First-principles data

orthorhombic LaNi12B6 (lanthanum nickel boride) [Cmc2_1, orthorhombic] by revTPSS -> average volume per atom 10.0 A^3/atom; vs experiment: volume 10.37 Å³/atom (diffraction)